Simulation summary

According to DFT (r2SCAN), Rh2AgGa2 (space group #127) has a lattice parameter along the a axis of 7.125 Å and a lattice parameter c of 2.909 Å.

According to DFT (r2SCAN), Hf substituting for Sc in Sc2ZrCo3 (space group P4/mmm) (1 in 8) has a lattice parameter along the a axis of 3.171 Å, a lattice parameter c of 9.494 Å, a mean distance between the dopant and its 14 nearest neighbours of 2.915 Å and a relative variation of the volume per atom of 0.157 %.

At the DFT (r2SCAN) level, Ga substituting for Sn in Sc5Sn3 (space group P63/mcm) (1 in 12) shows a lattice parameter along the a axis of 8.388 Å, a lattice parameter c of 6.097 Å, a mean distance between the dopant and its 11 nearest neighbours of 3.084 Å and a relative variation of the volume per atom of -0.807 %.

At the DFT (r2SCAN) level, Ga6AlAs4Sb3 (space group P1) shows a lattice parameter along the a axis of 4.156 Å, a length of lattice vector b of 7.181 Å and a lattice parameter c of 12.44 Å.

At the rVV10 level, a scandium atom occupying a tantalum lattice site (Sc(Ta)) in TaNb2MoS8 (space group #187) (1 out of 4) shows a lattice parameter along the a axis of 3.348 Å, a lattice parameter c of 24.64 Å, a mean distance between the dopant and its 6 nearest neighbours of 2.550 Å and a relative variation of the volume per atom of 0.802 %.

At the DFT (PBEsol) level, Co4ZnGa3 (space group P4/mmm) shows a lattice parameter along the a axis of 2.837 Å and a lattice parameter c of 11.33 Å.

According to DFT (PBEsol), a slab cut parallel to the (110) plane of La3Zn2Al (thickness t ≈ 13 Å) has a lattice parameter along the a axis of 5.185 Å, a length of lattice vector b of 11.37 Å, a mean nearest-neighbor separation of 3.125 Å and a vertical distance between the top and bottom atoms of 10.42 Å.

According to DFT (r2SCAN), a nitrogen atom occupying a phosphorus lattice site (N(P)) (site 1 of 2) in GaAlPSb (space group #6) (1 out of 8) has a lattice parameter along the a axis of 5.693 Å, a length of lattice vector b of 4.050 Å, a lattice parameter c of 8.160 Å, a mean distance between the dopant and its 4 nearest neighbours of 2.035 Å and a relative variation of the volume per atom of -3.663 %.

At the DFT (r2SCAN) level, a bismuth atom occupying a nitrogen lattice site (Bi(N)) in CaMg2N2 (calcium magnesium nitride) (space group #164) (1 out of 12) shows a lattice parameter along the a axis of 3.625 Å, a lattice parameter c of 6.297 Å, a mean distance between the dopant and its 4 nearest neighbours of 2.716 Å and a relative variation of the volume per atom of 9.604 %.

At the hybrid DFT (HSE06) level, Pb2As3O6Br (space group #11) shows a lattice parameter along the a axis of 8.452 Å, a length of lattice vector b of 5.381 Å and a lattice parameter c of 10.88 Å.

According to DFT (r2SCAN), a tin atom occupying a titanium lattice site (Sn(Ti)) (14-fold site) in Ti4GeN2 (space group #63) (1 out of 24) has a lattice parameter along the a axis of 3.140 Å, a length of lattice vector b of 10.30 Å, a lattice parameter c of 10.83 Å, a mean distance between the dopant and its 2 nearest neighbours of 2.306 Å and a relative variation of the volume per atom of 1.596 %.

According to DFT (r2SCAN), La substituting for Ca in CaC6 (space group P63/mmc) (1 in 8) has a lattice parameter along the a axis of 4.325 Å, a lattice parameter c of 9.055 Å, a mean distance between the dopant and its 12 nearest neighbours of 2.754 Å and a relative variation of the volume per atom of 1.238 %.

According to DFT (r2SCAN), Sr2Pt4PdGa3 (space group #115) has a lattice parameter along the a axis of 4.214 Å and a lattice parameter c of 10.99 Å.

According to r²SCAN+rVV10, GaI2 (gallium diiodide) (space group #8) has a lattice parameter along the a axis of 8.332 Å, a length of lattice vector b of 10.11 Å and a lattice parameter c of 7.058 Å.

At the DFT (r2SCAN) level, an arsenic atom occupying a platinum lattice site (As(Pt)) in L12 TiPt3 (1 out of 24) shows a lattice parameter along the a axis of 3.928 Å, a mean distance between the dopant and its 12 nearest neighbours of 2.802 Å and a relative variation of the volume per atom of 0.573 %.

At the DFT (r2SCAN) level, a strontium atom occupying a calcium lattice site (Sr(Ca)) in Ca3Ag8 (space group #229) (16.7% Sr-doped) shows a lattice parameter along the a axis of 9.960 Å, a mean distance between the dopant and its 12 nearest neighbours of 3.416 Å and a relative variation of the volume per atom of 1.369 %.

According to DFT (r2SCAN), TiIr2Cu (space group P4/mmm) has a lattice parameter along the a axis of 3.915 Å and a lattice parameter c of 3.573 Å.

According to DFT (r2SCAN), a germanium atom occupying a carbon lattice site (Ge(C)) (site 1 of 2) in Ta5Nb5C2N3 (space group #156) (16.7% Ge-doped) has a lattice parameter along the a axis of 3.144 Å, a lattice parameter c of 24.51 Å, a mean distance between the dopant and its 6 nearest neighbours of 2.405 Å and a relative variation of the volume per atom of 2.187 %.

At the DFT (r2SCAN) level, a phosphorus atom occupying a carbon lattice site (P(C)) in Ti2CO (space group #141) (1 out of 8) shows a lattice parameter along the a axis of 4.321 Å, a lattice parameter c of 8.879 Å, a mean distance between the dopant and its 6 nearest neighbours of 2.313 Å and a relative variation of the volume per atom of 3.995 %.

At the hybrid DFT (HSE06) level, a gallium atom occupying an indium lattice site (Ga(In)) in chalcopyrite copper indium sulfide (space group #122) (10% Ga-doped) shows a lattice parameter along the a axis of 5.531 Å, a lattice parameter c of 11.13 Å, a mean distance between the dopant and its 4 nearest neighbours of 2.311 Å and a relative variation of the volume per atom of -1.221 %.

At the hybrid DFT (HSE06) level, Cu2GaAlS4 (space group #42) (remark: doubtful: a label or description may not fit the structure that was computed) shows a lattice parameter along the a axis of 7.430 Å and a length of lattice vector b of 7.426 Å.

Experimentally, PtN2 (Pa-3) has a = 4.804 Å (synchrotron X-ray diffraction). At the DFT (r2SCAN) level, PtN2 (space group Pa-3) shows a lattice parameter along the a axis of 4.829 Å, a density of 13.16 g cm⁻³, a mean nearest-neighbor separation of 1.641 Å and a minimum distance between any two atoms of 1.418 Å.

At the DFT (r2SCAN) level, a phosphorus atom occupying a nitrogen lattice site (P(N)) (site 4 of 5) in ScInAl2N4 (space group #166) (3.12% P-doped) shows a lattice parameter along the a axis of 3.081 Å, a lattice parameter c of 60.48 Å, a mean distance between the dopant and its 6 nearest neighbours of 2.318 Å and a relative variation of the volume per atom of 2.378 %.

According to DFT (r2SCAN), PtAg2 (space group #10) has a lattice parameter along the a axis of 7.021 Å, a length of lattice vector b of 2.825 Å, a lattice parameter c of 9.966 Å, a density of 13.81 g cm⁻³, a mean nearest-neighbor separation of 2.799 Å and a β (conventional cell) of 91.00 deg.

According to DFT (PBEsol), LaGa6Al (space group P4/mmm) has a lattice parameter along the a axis of 4.642 Å and a lattice parameter c of 7.279 Å.

Experiment gives LiF2H (R-3m) a = 3.003, c = 13.186 Å (CsCl2I type) and a density of 2.22 g/cm³. According to hybrid DFT (HSE06), LiF2H (space group R-3m) has a lattice parameter along the a axis of 2.988 Å, a lattice parameter c of 13.12 Å, a density of 2.256 g cm⁻³, a mean nearest-neighbor separation of 1.355 Å and a minimum distance between any two atoms of 1.132 Å.

According to DFT (r2SCAN), Ga4As3Sb (space group #121) has a lattice parameter along the a axis of 5.786 Å and a lattice parameter c of 11.55 Å.

According to DFT (r2SCAN), BaMgAu (space group P-62m) has a lattice parameter along the a axis of 8.313 Å, a lattice parameter c of 4.435 Å, a density of 6.731 g cm⁻³, a mean nearest-neighbor separation of 3.127 Å and an Au–neighbour distance averaged over the 6 closest atoms of 3.179 Å.

According to DFT (r2SCAN), CdOsF6 (space group #148) has a lattice parameter along the a axis of 5.150 Å and a lattice parameter c of 14.78 Å.

At the DFT (r2SCAN) level, an arsenic atom occupying a nitrogen lattice site (As(N)) (site 2 of 4) in AlB3N4 (space group #160) (25% As-doped) shows a lattice parameter along the a axis of 2.919 Å, a lattice parameter c of 29.19 Å, a mean distance between the dopant and its 3 nearest neighbours of 1.934 Å and a relative variation of the volume per atom of 28.21 %.

According to DFT (r2SCAN), an aluminum atom occupying a tin lattice site (Al(Sn)) in La4Sn3 (space group #220) (1 out of 12) has a lattice parameter along the a axis of 9.831 Å, a mean distance between the dopant and its 8 nearest neighbours of 3.394 Å and a relative variation of the volume per atom of -0.452 %.

According to DFT (r2SCAN), Fr2BeSe2 (space group #72) has a lattice parameter along the a axis of 7.583 Å, a length of lattice vector b of 14.58 Å and a lattice parameter c of 6.327 Å.